{"formula": "triclinic Rh3PtRu8", "sg": "P1", "case": "dopants close together", "xc": "TM", "electronic DOS in a window of about ±0.4 eV centered on the Fermi energy [states/eV per atom]": 1.008}
{"formula": "tetragonal RhMnCaP2", "sg": "I-4m2", "case": "neutral vacant Rh site (Va_Rh), supercell of 25 atoms", "xc": "DFT (r2SCAN)", "electronic DOS in a window of about ±0.4 eV centered on the Fermi energy [states/eV per atom]": 0.547}
{"formula": "cubic Fe4Y3Si4", "sg": "I-43m", "xc": "WC", "electronic DOS in a window of about ±0.4 eV centered on the Fermi energy [states/eV per atom]": 0.876}
{"formula": "cubic Nb4SrLi3O12", "sg": "Im-3", "case": "S substitutional on O (S_O), 1 out of 24", "xc": "r2SCAN+D3(BJ)-ATM", "electronic DOS in a window of about ±0.4 eV centered on the Fermi energy [states/eV per atom]": 0.166}
{"formula": "Sc4BiTe3", "sg": "Cmmm", "xc": "DFT (r2SCAN)", "electronic DOS in a window of about ±0.4 eV centered on the Fermi energy [states/eV per atom]": 0.695}
{"formula": "orthorhombic silver aluminium telluride (AgAlTe2)", "sg": "Pmn21", "xc": "DFT-LDA", "electronic DOS in a window of about ±0.4 eV centered on the Fermi energy [states/eV per atom]": 0.067}
{"formula": "orthorhombic iron monoaluminide (FeAl)", "sg": "Imma", "experimental value": "FeAl (Pm-3m): ordered moment 0 μB (for Fe)", "xc": "SOGGA11", "electronic DOS in a window of about ±0.4 eV centered on the Fermi energy [states/eV per atom]": 0.986, "spin polarisation in the vicinity of the Fermi level [%]": -9.78, "max. atomic spin moment m_s [μ_B]": 1.515}
{"formula": "hexagonal CuCo3", "sg": "P-6m2", "case": "Pd substitutional on Cu (Pd_Cu), Pd doping level: 12.5%", "xc": "DFT (r2SCAN)", "electronic DOS in a window of about ±0.4 eV centered on the Fermi energy [states/eV per atom]": 0.723, "spin polarisation in the vicinity of the Fermi level [%]": -63.91, "net μ_spin per cell [μ_B]": 42.71, "max. atomic spin moment m_s [μ_B]": 1.926}
{"formula": "TaMoS3Te", "sg": "P2/m", "case": "W substituting for Mo, 1 in 4", "xc": "vdW-DF-cx", "electronic DOS in a window of about ±0.4 eV centered on the Fermi energy [states/eV per atom]": 0.474}
{"formula": "hexagonal Au3Co2Hf3", "sg": "P-62m", "xc": "hybrid DFT (HSE06)", "electronic DOS in a window of about ±0.4 eV centered on the Fermi energy [states/eV per atom]": 0.440}
{"formula": "orthorhombic VMo3S4Te4", "sg": "Imm2", "case": "neutral vacant Mo site (Va_Mo) (4-fold site), supercell of 24 atoms", "xc": "DFT-LDA", "electronic DOS in a window of about ±0.4 eV centered on the Fermi energy [states/eV per atom]": 0.410}
{"formula": "La2Cu3MnGe4", "sg": "P-4m2", "xc": "DFT (r2SCAN)", "electronic DOS in a window of about ±0.4 eV centered on the Fermi energy [states/eV per atom]": 0.296, "spin polarisation in the vicinity of the Fermi level [%]": 14.92, "max. atomic spin moment m_s [μ_B]": 3.955}
{"formula": "rhombohedral Ag3Mg4", "sg": "R-3", "case": "neutral Ag on the Mg site (Ag_Mg) (next to 6 Ag and 2 Mg), supercell of 28 atoms", "xc": "DFT (PBEsol)", "remark": "doubtful", "electronic DOS in a window of about ±0.4 eV centered on the Fermi energy [states/eV per atom]": 0.310}
{"formula": "TaSe4", "sg": "C2/c", "xc": "hybrid DFT (HSE06)", "electronic DOS in a window of about ±0.4 eV centered on the Fermi energy [states/eV per atom]": 0.208}
{"formula": "trigonal AuNiBa6", "sg": "P-31c", "xc": "DFT (r2SCAN)", "electronic DOS in a window of about ±0.4 eV centered on the Fermi energy [states/eV per atom]": 0.910}
{"formula": "half-Heusler BiPdYb", "case": "neutral Yb on the Bi site (Yb_Bi), supercell of 24 atoms", "xc": "MS-PBEl", "electronic DOS in a window of about ±0.4 eV centered on the Fermi energy [states/eV per atom]": 0.601}
{"formula": "monoclinic CuAu3Mg", "sg": "C2/c", "case": "neutral Cu on the Mg site (Cu_Mg), supercell of 30 atoms", "xc": "hybrid DFT (HSE06)", "electronic DOS in a window of about ±0.4 eV centered on the Fermi energy [states/eV per atom]": 0.245}
{"formula": "monoclinic ordered Hf0.8Zr0.2Se1.6Te0.4", "sg": "Cm", "xc": "rVV10", "electronic DOS in a window of about ±0.4 eV centered on the Fermi energy [states/eV per atom]": 0.196}
{"formula": "rhombohedral AlAg", "sg": "R-3m", "case": "Ga substitutional on Al (Ga_Al) (next to 3 Ag and 9 Al), 1 out of 16", "xc": "r2SCAN+SOC", "electronic DOS in a window of about ±0.4 eV centered on the Fermi energy [states/eV per atom]": 0.257}
{"formula": "Ag3Sb", "sg": "Pmmn", "xc": "AM05", "electronic DOS in a window of about ±0.4 eV centered on the Fermi energy [states/eV per atom]": 0.242}
{"formula": "triclinic TaTi5C5", "sg": "P-1", "case": "neutral Ta self-interstitial (Ta_i), supercell of 33 atoms", "xc": "DFT (r2SCAN)", "electronic DOS in a window of about ±0.4 eV centered on the Fermi energy [states/eV per atom]": 0.305}
{"formula": "beta-ZrSi", "sg": "Cmcm", "case": "In substituting for Si, 1 in 12", "xc": "AM05", "electronic DOS in a window of about ±0.4 eV centered on the Fermi energy [states/eV per atom]": 0.341}
{"formula": "tetragonal Al3LaSi", "sg": "I4mm", "xc": "DFT-LDA", "electronic DOS in a window of about ±0.4 eV centered on the Fermi energy [states/eV per atom]": 0.470}
{"formula": "tetragonal Zn2Co2Cr", "sg": "I4/mmm", "case": "Mn substitutional on Cr (Mn_Cr), 1 out of 5", "xc": "r2SCAN+rVV10", "electronic DOS in a window of about ±0.4 eV centered on the Fermi energy [states/eV per atom]": 0.669}